Simulation summary

Crystal  Space group  Functional  Result  measured
As1 Na1 S2  P2_1/c  HSE06  calculated direct gap Eg^dir 1.93 eV; calculated electronic band gap Eg with SOC included 1.93 eV  band gap = 2.23 eV
Cu2 Mg1 Se4 Si1  Pmn2_1  HSE06  calculated direct gap Eg^dir 2.15 eV; calculated electronic band gap Eg with SOC included 2.11 eV  -
scandium tellurate  P321  HSE06  calculated direct gap Eg^dir 5.10 eV  -
In2 N4 Si1 Zn1  I-42m  HSE06  calculated direct gap Eg^dir 2.29 eV  -
Al1 Be1 H5  P2_1  HSE06  calculated direct gap Eg^dir 4.78 eV  -
ordered Sn0.5Ge0.5O2  P2_1/c  HSE06  calculated direct gap Eg^dir 3.14 eV; crystal density 6.68 g/cm^3  -
InGeSe3  P-31m  HSE06  calculated direct gap Eg^dir 1.82 eV; calculated electronic band gap Eg with SOC included 1.50 eV  -
Ag6 Ge1 O8 S1  I4_1/amd  HSE06  calculated direct gap Eg^dir 0.88 eV; crystal density 6.27 g/cm^3; energy relative to the most stable decomposition products -2 meV/atom  -
B2 Ba1 Mn1 O5  P2_1/c  HSE06  calculated direct gap Eg^dir 4.26 eV; calculated electronic band gap Eg with SOC included 4.23 eV  -
Ga2 Mg1 N4 Si1  I-42m  HSE06+D3  calculated direct gap Eg^dir 4.60 eV; calculated electronic band gap Eg with SOC included 4.41 eV; crystal density 4.82 g/cm^3; energy relative to the most stable decomposition products 30 meV/atom  -
cubic vacancy-ordered double perovskite rubidium hexaiodostannate  -  HSE06  calculated direct gap Eg^dir 0.85 eV; calculated electronic band gap Eg with SOC included 0.70 eV  -
Cu2 Mg1 Sn1 Te4  I-42m  HSE06  calculated direct gap Eg^dir 0.91 eV; calculated electronic band gap Eg with SOC included 0.69 eV  -